Computed values

formula, symmetry, system, lab value, method, remark, result
InCuNiSn, "Pmm2, #25", -, -, DFT (PBEsol), -, mean atomic volume 16.9 Å^3/atom
bilayer Ruddlesden-Popper Sr3Mo2O7, -, (001) in-plane biaxial strain of +1%, -, DFT (PBE), -, "near-Fermi-level density of states (DOS, window half-width ≈ 0.4 eV) 0.369 states/eV per atom; direction-averaged in-plane stress σ_ip (positive for tension) 2.653 GPa"
cubic ZnTe, -, -, volume 28.08 Å³/atom (diffraction), DFT (PBE), -, mean atomic volume 29.5 Å^3/atom
w-BN, -, uniaxial strain ε = +1.2% along [1-100], -, DFT (PBEsol), -, CBM effective mass 0.41 m_e
PbZnTe2, "P-4m2, #115", -, -, PBE+D3(BJ), -, mean atomic volume 36.9 Å^3/atom
LaRu3Pb2, "P6/mmm, #191", at 6 GPa, -, DFT (PBE), -, net magnetic moment μ 0.11 μ_B/atom
B2PN, "P-4m2, #115", "-2.4% biaxial strain in (001), no Poisson relaxation", -, r2SCAN meta-GGA, without LO-TO splitting, top zone-centre optical mode 959 1/cm
RuFe2Pd, "P4/mmm, #123", (100) in-plane biaxial strain of +1.5%, -, DFT (PBEsol), not the ground state, calculated band gap E_g 0.00 eV
LaLuAl2O6, "P4/mmm, #123", at 3 GPa, -, rSCAN, doubtful, reciprocal of the direction-averaged inverse hole effective mass 0.890 m_e
TiRu2Al, "Fm-3m, #225", fixed TiNi2Al cell, -, RPBE, -, calculated band gap E_g 0.00 eV
Tl3Br2I, "P-6m2, #187", -, -, DFT (PBEsol), -, lattice parameter a 4.542 Å; c-axis lattice parameter 12.38 Å; D_calc 6.758 g/cc; mean NN distance 3.309 Å
TiCuAl, "I4mm, #107", -, -, r2SCAN meta-GGA, -, "near-Fermi-level density of states (DOS, window half-width ≈ 0.2 eV) 0.635 states/eV per atom; average Fermi velocity 3.327 10⁵ m/s"